As measured, CaTiO3 (Pnma) has a volume of 11.17 Å³/atom (298 K, diffraction). When CaTiO3 (space group R3c) is calculated with DFT-r2SCAN, the cell volume per atom is 11.3 Å³/atom.
When BiGeTe3 (space group P-31m) is calculated with r2SCANh, the cell volume per atom is 35.7 Å³/atom.
When LaB12 (space group Fm-3m) is calculated with DFT-r2SCAN, the cell volume per atom is 8.5 Å³/atom.
We ran DFT-r2SCAN on Ta13Sn3 (space group Amm2) and found that its cell volume per atom is 18.7 Å³/atom.
We ran DFT-r2SCAN on CaDy2Te4 (space group C2/m) and found that its cell volume per atom is 35.1 Å³/atom.
We ran r2SCAN+rVV10 on In32BP31 (space group P-43m) and found that its cell volume per atom is 25.3 Å³/atom.
When ordered GeTe0.5Se0.5 (space group R-3m) is calculated with r2SCAN+rVV10, the cell volume per atom is 24.1 Å³/atom.
We ran DFT-r2SCAN on NbCuGe (space group Pnma) and found that its cell volume per atom is 14.7 Å³/atom.
We ran DFT-HSE06 on ordered InAs0.25P0.75 (space group Amm2) and found that its cell volume per atom is 26.4 Å³/atom.
When CuZn8Al15O32 (space group R-3m) is calculated with r2SCANh, the cell volume per atom is 9.4 Å³/atom.
We ran DFT-r2SCAN on CuPt3(SO4)4 (space group P-1) and found that its cell volume per atom is 14.3 Å³/atom.
We ran DFT-PBEsol on V3GaN (space group Cmcm) and found that its cell volume per atom is 11.6 Å³/atom.
When CdAlAsSe (space group R3m) is calculated with DFT-r2SCAN, the cell volume per atom is 25.3 Å³/atom.
When Sc2Mg2Ru (space group I4/mmm) is calculated with DFT-r2SCAN, the cell volume per atom is 20.6 Å³/atom.
When SiTeS (space group P21/c) is calculated with r2SCAN+rVV10, the cell volume per atom is 29.2 Å³/atom.
We ran DFT-HSE06 on Ba3Si6O9N4 (space group P3) and found that its cell volume per atom is 14.1 Å³/atom.